Computed values

Tl2MnSnSe4 [I-42m] by derived from Berry phases for the Born charges (r2SCAN+rVV10) -> mean Born charge of Sn 2.99 e
Mg7In5 [Cmmm], (201) surface by r2SCAN -> work function 3.79 eV
monoclinic cadmium uranium oxide Cd2UO5 [C2/c] by DD-RSH-CAM with spin-orbit coupling -> calculated excess of the least direct gap over the band gap by DD-RSH-CAM 0.00 eV
LaNi3Si2 [P63/mmc] by r2SCAN -> density 6.67 g/cm³, energy above competing phases 29 meV/atom, cohesive energy 5.22 eV/atom, states at Fermi level 0.60 per eV per atom
monoclinic zirconium sulfide ZrS3 [P2_1/m] by HSE06 -> calculated band gap 1.98 eV; vs experiment: optical gap 2.0 eV (rounded literature value)
tetragonal ordered Mg0.2Zn0.8Te [I-4] by r2SCAN, at 300 K with vibrations -> volume at 300 K with vibrations by r2SCAN 29.83 Å³ per atom
kesterite ZnAg2SiS4 by derived from AMSET without the carriers' screening of phonons (r2SCAN's bands fitted to HSE06's, with spin-orbit coupling), and from the phonons' Boltzmann equation (r2SCAN+rVV10) -> peak figure of merit with electrons at 300 K for the calculated lattice 0.111
L12 TiIr3 [Pm-3m] by r2SCAN -> formation energy -0.78 eV/atom
hexagonal erbium copper aluminum germanide Er3CuAl3Ge2 [P-62m] by r2SCAN -> formation energy -0.73 eV/atom
triclinic AlInCu2Se2S2 [P1] by derived from AMSET without the carriers' screening of phonons (r2SCAN's bands fitted to HSE06's, with spin-orbit coupling), and from the phonons' Boltzmann equation (r2SCAN+rVV10) -> peak figure of merit with electrons at 600 K for the lattice scaled from 300 K 0.136
trigonal BaGeTeO6 [P312] by r2SCAN+rVV10 -> formation energy -2.03 eV/atom
rhombohedral SnP2S6 [R3] by PBEsol, with the gap widened to HSE06's -> electronic permittivity with the gap widened to HSE06's 6.1, static permittivity with the gap widened to HSE06's 10.2
monoclinic Zr5Os intermetallic [C2/m] by r2SCAN -> net magnetic moment 0.00 μB/atom
cubic lanthanum scandium gallium oxide La3Sc2Ga3O12 [Ia-3d] by r2SCAN with independent particles and HSE06's gap -> Abbe number 43.3
orthorhombic Ta2BiO6F [Imma] by G0W0 from r2SCAN (with r2SCAN's spin-orbit coupling added) -> calculated least direct gap by G0W0 with spin-orbit coupling 3.57 eV, calculated excess of the least direct gap over the band gap by G0W0 with spin-orbit coupling 0.03 eV
orthorhombic Tb2Co2In intermetallic [Cmmm], (010) face by r2SCAN -> work function 3.86 eV